Calculated properties

tetragonal NaNbO3 in P4/mbm | HSE06 | calculated bandgap energy: 3.0 eV [experiment: NaNbO3 (Pbcm): band gap 3.78 eV (295 K, spectroscopic ellipsometry)]
Al2SeO6 in Pnnm | HSE06 | calculated bandgap energy: 4.9 eV
γ-Ti3O5 in C2/c | r2SCAN+rVV10 | calculated bandgap energy: 0.0 eV [experiment: Ti3O5 (C2/m): band gap 0.3 eV (single crystal, 295 K, onset of optical conductivity from polarized reflectivity)]
α-Ga4GeO8 in C2/m | HSE06 | calculated bandgap energy: 4.2 eV